Computed values

[MACE-MPA-0 (machine-learned potential)] KHg2GaSe4 (space group I-4): volume = 32.0 Å³/atom
[DFT-LDA] orthorhombic CuTi5 (space group Cmmm): density of states within about 0.2 eV of the Fermi level = 1.537 states/eV per atom
[r2SCAN meta-GGA] trigonal Ga2InN3 (space group P3m1) (remark: without LO-TO splitting): highest zone-center phonon = 728 cm-1
[PBEsol on HSE06 bands with spin–orbit coupling] TiSnS4 (space group P-3m1), +0.75% biaxial strain in the (0001) plane: electron mobility at 300 K (mean over directions) = 14.59 cm²/(V s), electron mobility at 300 K (in the strained plane, on average) = 19.78 cm²/(V s), electron mobility at 300 K (normal to the strained plane) = 4.217 cm²/(V s), hole mobility at 300 K (mean over directions) = 20.35 cm²/(V s), hole mobility at 300 K (in the strained plane, on average) = 13.41 cm²/(V s), hole mobility at 300 K (normal to the strained plane) = 34.24 cm²/(V s)
[r2SCAN meta-GGA] Sn3PbSi (space group R3m): volume = 33.2 Å³/atom
[GGA-PBEsol] monoclinic CsHF (space group C2/m), external pressure of 1.5 GPa: lowest optical phonon at the zone centre (negative if imaginary) = 35.62 cm⁻¹, mean electronic relative permittivity = 2.411, long-wavelength refractive index (mean over directions) = 1.553
[r2SCAN meta-GGA] HfGeO4 (space group P-421m): hole mass (harmonic mean over directions) = 1.996 m_e
[AM05] orthorhombic Al4PAs3 (space group Pmm2): transverse speed of sound in a polycrystal = 3.502 km/s, elastic Debye temperature = 411.7 K
[DFT-LDA] monoclinic Tl2AsPF8 (space group C2): formation energy = -2.14 eV/atom
[PET-MAD-S 1.6+D3(BJ) (machine-learned potential)] cubic InIrNbLi (space group F-43m): formation energy = -0.45 eV/atom
[GGA-PBEsol] tetragonal Cu2BaS2 (space group I41/amd), biaxial ε∥ = -3%, (001) plane: volume = 23.0 Å³/atom [measured: unstrained Cu2BaS2 (Pnma): volume = 19.67 Å³/atom (diffraction)]
[GGA-PBEsol] trigonal TiSi3C4 (space group P3m1), ε_[1-100] = +0.8%, uniaxial: calculated smallest direct gap = 1.350 eV